DFT results

Crystal	Space group	System	Method	Remark	ω$_{max}$(Γ) [cm-1]	expt.
SbAlP$_2$	R3m	-	GGA-PBEsol	without LO-TO splitting	477	-
BC$_2$N	Pmm2	-	SevenNet-0+D3(BJ) (machine-learned potential)	without LO-TO splitting	1117	-
ZnMgO$_2$	R3m	biaxial ε$_∥$ = +1%, (0001) plane	MACE-MPA-0 (machine-learned potential)	without LO-TO splitting	507	-
InN (indium mononitride)	-	biaxial ε$_∥$ = +1.5%, (0001) plane	GGA-PBEsol	without LO-TO splitting	546	InN (F-43m): highest zone-centre phonon 457 cm⁻¹ (film, Raman scattering)
LaAgO$_2$	R$\bar{3}$m	-	DFT-LDA	without LO-TO splitting	400	-
SnI2	-	sheet	MACE-MPA-0 (machine-learned potential)	without LO-TO splitting	142	-
MoW$_2$Si$_6$	C222	+2.4% biaxial strain parallel to (100), zero out-of-plane strain	MACE-MPA-0 (machine-learned potential)	without LO-TO splitting	367	-
Mg3BiPAs2	P-6m2	-	MACE-MPA-0 (machine-learned potential)	without LO-TO splitting	396	-
Bi$_2$LaO$_4$Cl	P4/mmm	shear strain of +0.75% between the [110] and [001] directions	GGA-PBEsol	without LO-TO splitting	505	-
WHfN	P31m	-	DFT-LDA	without LO-TO splitting	656	-
GeSi2	P-3m1	+3.6% biaxial strain in the (0001) plane	MACE-MPA-0 (machine-learned potential)	without LO-TO splitting	412	-
half-Heusler BiCoZr	-	+1.5% strain along the [110] axis, no transverse cell relaxation	PET-OMAD-S (machine-learned potential)	without LO-TO splitting	215	-
InAlSb2	R3m	at 2 GPa	MACE-MPA-0 (machine-learned potential)	without LO-TO splitting	305	-
WMoSTe3	P3m1	+2.4% uniaxial strain along [1-100]	rVV10	without LO-TO splitting	366	-
TiO$_2$ (titanium(IV) oxide)	P3$_2$21	+1.6% biaxial strain parallel to (0001), zero out-of-plane strain	Buckingham (force field)	without LO-TO splitting	875	unstrained TiO2 (rutile, P42/mnm): highest zone-centre phonon 826 cm⁻¹ (Raman-active B2g mode)
ZnHgTe$_2$	R3m	+3% biaxial strain parallel to (0001), zero out-of-plane strain	rev-vdW-DF2	without LO-TO splitting	163	-
CsCl-type TlCa	-	-	GGA-PBE	without LO-TO splitting	123	-
CoMnLi$_2$P$_2$	P$\bar{4}$m2	biaxial ε$_∥$ = +0.5%, (001) plane	GGA-PBEsol	without LO-TO splitting	423	-
FeCoNb$_2$S$_2$	Pm	-	PET-OMat-S (machine-learned potential)	without LO-TO splitting	408	-
PbTi$_2$Ba$_3$O$_9$	Cmmm	-	MACE-MPA-0 (machine-learned potential)	without LO-TO splitting	687	-
CdZnSeTe	P3m1	-1% biaxial strain in the (0001) plane	Stillinger-Weber (force field)	without LO-TO splitting	306	-
NiPd$_2$PtSi$_4$	Pm	-	MACE-MPA-0 (machine-learned potential)	without LO-TO splitting	377	-
hcp scandium	P6$_3$/mmc	pressure: 1.5 GPa	GGA-PBEsol	without LO-TO splitting	245	Sc (P63/mmc) at ambient pressure: highest zone-centre phonon 230.5 cm⁻¹ (inelastic neutron scattering)
Hg$_2$SSe	P6$_3$mc	-	SevenNet-l3i5 (machine-learned potential)	without LO-TO splitting	236	-
GaSb (gallium(III) antimonide)	-	biaxial ε$_∥$ = -2%, (001) plane	DFT-LDA	without LO-TO splitting	239	GaSb (F-43m): highest zone-centre phonon 226 cm⁻¹ (by Raman scattering, on a bulk sample)
AgCuAl2	P2/m	+2.4% biaxial strain in the (001) plane	GGA-PBE	without LO-TO splitting	335	-
Cs2AgInCl6 double perovskite	Fm-3m	-	GGA-PBE	without LO-TO splitting	257	highest zone-centre phonon 298 cm⁻¹ (powder, Raman spectroscopy)
SnPbO$_2$	P4mm	under uniaxial strain of +2% in the [001] direction	PBE+D3(BJ)	without LO-TO splitting	430	-
BaCaO₂	#123	-	MACE-MPA-0 (machine-learned potential)	without LO-TO splitting	336	-
FePtPdNi	Pmmm	-	MACE-MPA-0 (machine-learned potential)	without LO-TO splitting	214	-
AuInP$_2$	P$\bar{4}$m2	-	PW91	without LO-TO splitting	334	-
ZnLa	Pm$\bar{3}$m	-	PBE+rVV10L	without LO-TO splitting	118	-